Calculated properties

According to PET-OMat-S+D3(BJ) (machine-learned potential), ordered In₀.₅Ga₀.₅P₀.₅As₀.₅ (Pmm2) (-1.2% strain applied along the [001] axis) has a volume of 24.1 Å³ per atom.
At the vdW-DF2 level, ZrIn₂Zn (I4/mmm) shows a volume of 23.1 Å³ per atom.
At the r²SCAN+D3(BJ)-ATM level, Sr2CuAgAl4Si2 (C2) shows a volume of 19.8 Å³ per atom.
According to optPBE-vdW, Nb₃Ru₆InGa₂ (Immm) has a volume of 15.4 Å³ per atom.
According to PET-MAD-S 1.6 (machine-learned potential), KScPo₂ (P6₃/mmc) has a volume of 34.7 Å³ per atom.
According to OFR2, Ta₂CN (Cmc2₁) has a volume of 11.1 Å³ per atom.
According to r²SCAN, Tl₃TeBr (C2/m) ((100)-plane biaxial strain: +1.5%) has a volume of 37.3 Å³ per atom.
According to PBEsol, LiTaN₂ (I4̄2d) has a volume of 13.0 Å³ per atom.
At the PBEsol level, Ga2Al2PSb2As (C2) shows a volume of 24.9 Å³ per atom.
At the r²SCAN level, δ′-NbN (P63/mmc) shows a volume of 10.7 Å³ per atom. Experimentally, it has a volume of 10.55 Å³/atom (diffraction).
According to r²SCAN+D3(BJ)-ATM+SOC, Al₂Rh (Pmmm) has a volume of 13.9 Å³ per atom.
According to LDA, L12 NbRu₃ ((111)-plane biaxial strain: -2.4%) has a volume of 13.6 Å³ per atom.
According to r²SCAN, Sc₂HfS₄ (Cmmm) has a volume of 19.7 Å³ per atom.
According to r²SCAN, La₂IrAg (P4/mmm) has a volume of 24.9 Å³ per atom.
At the r²SCAN level, MgZnSnO4 (Imma) shows a volume of 11.5 Å³ per atom.
At the PBEsol level, ZnAl₄Sb₄S (R3m) shows a volume of 27.3 Å³ per atom.